DFT results

Within HSE06, Cs2PoCl6 [#225] is found to have a theoretical energy band gap of 4.1 eV.
Within OFR2, SiGe4C [#156] (+2.25% uniaxial strain along [1-100]) is found to have a theoretical energy band gap of 0.0 eV.
ordered Hf0.5Ti0.5O2 [#109] (+3.6% uniaxial strain along [001], other dimensions held) was studied in DD-PBE0+SOC, where its theoretical energy band gap equals 3.9 eV. Measurements on Hf0.5Ti0.5O2 (orthorhombic, Pbcn) find an optical gap of 3.42 eV (film, as deposited, indirect allowed transition, XPS Hf:Ti 0.48:0.52, optical absorption).
Zr2RuIn [#123] (on the lattice of Zr2FeIn) was studied in HISS (remark: doubtful: it relaxed to a cell whose proportions differ from the given one's by over 8%), where its theoretical energy band gap equals 0.0 eV.
Mg3Cd2ZnO6 [#38] was studied in B3LYP, where its theoretical energy band gap equals 2.6 eV.
W2IrNi [#25] was studied in HISS, where its theoretical energy band gap equals 0.0 eV.
ordered AlP0.5As0.5 [#156] was studied in mBJ, where its theoretical energy band gap equals 2.4 eV.
MgAl2HfO6 [#146] was studied in HSE06, where its theoretical energy band gap equals 6.9 eV.
Within r2SCAN50, Ba3In2O6 [#139] (+2% uniaxial strain along [110], other dimensions held) is found to have a theoretical energy band gap of 5.0 eV. Experiment gives unstrained Ba3In2O6 (tetragonal, I4/mmm) a band gap of 2.8 eV (powder).
Within HSE06, Ca2P2O7 (calcium pyrophosphate) [#12] is found to have a theoretical energy band gap of 7.2 eV. When Ca2P2O7 (phase not stated) is measured, the optical gap is 8.3 eV.
Sc4Zn3AgSn4 [#44] was studied in N12, where its theoretical energy band gap equals 0.0 eV.
Within HSE06, V2SSe2Te [#156] is found to have a theoretical energy band gap of 0.0 eV.